2H-WTe<sub>2</sub> / rev-vdW-DF2 / mass density: 9.544 g/cm³ / mean distance to the closest neighbouring atom: 2.737 Å / unit-cell edge length a: 3.536 Å / average distance from the W site to its 6 nearest neighbors: 2.737 Å; vs lab value: WTe2 (Pmn21): density = 9.43 g/cm³
lanthanum iron oxide LaFeO<sub>3</sub> in Imma, P = 3 GPa / DFT-LDA (remark: doubtful: it includes the strain energy of another functional's geometry) / enthalpy difference with respect to the R-3c structure: 0.100 meV per atom
Hf<sub>2</sub>TiCN<sub>2</sub> in Imm2, (001)-plane biaxial strain: +2.25% / DFT (r2SCAN) (remark: doubtful) / E<sub>strain</sub>: 19.73 meV per atom
Ti3Hf2C2N3 in R3m, +1.2% biaxial strain in the (0001) plane / DFT (PBE) / electronic DOS in a window of about ±0.2 eV centered on the Fermi energy: 0.285 states/eV per atom / E<sub>strain</sub>: 5.117 meV per atom / average in-plane normal stress (+ tensile, − compressive): 6.410 GPa
anatase TiO<sub>2</sub>, (100)-plane biaxial strain: -1% / Buckingham (force field) / mean atomic volume: 11.2 Å³/atom; vs lab value: unstrained TiO2 (I41/amd): volume = 11.37 Å³/atom (298 K, diffraction)
SrBaZr2O6 in P4/mmm, +0.75% uniaxial strain along [100] / PBE0@PBE / theoretical minimum vertical band gap: 6.104 eV
ordered In<sub>0.5</sub>Ga<sub>0.5</sub>S, freestanding sheet, uniaxial strain of -0.5% parallel to the shortest primitive vector / PBE0@PBE / ionisation energy: 7.20 eV
Co<sub>3</sub>Al intermetallic in P-3m1, uniaxial strain ∥ [11-20]: -1% / MACE-MPA-0 (machine-learned potential) / E<sub>strain</sub>: 0.795 meV per atom / longitudinal stress in uniaxial tension (+) or compression (−): -2.211 GPa
ordered GaSe<sub>0.5</sub>S<sub>0.5</sub>, freestanding sheet / DFT (PBE) / average in-plane Young's modulus Y<sub>2D</sub>: 70.69 N/m
CsCl-type RuAl, (001)-plane biaxial strain: +2% / DFT-LDA / electronic DOS in a window of about ±0.2 eV centered on the Fermi energy: 0.803 states/eV per atom / mean magnitude of the group velocity on the Fermi surface: 5.473 10⁵ m/s
InGa<sub>3</sub>Te<sub>2</sub>Se<sub>2</sub> in P3m1, (0001)-plane biaxial strain: -2.4% / vdW-DF-cx / mean atomic volume: 27.9 Å³/atom
yttrium fluoride YF<sub>3</sub> in Pm-3m / DFT (PBE) / mean atomic volume: 20.9 Å³/atom; vs lab value: YF3 (Pnma): volume = 11.96 Å³/atom (diffraction)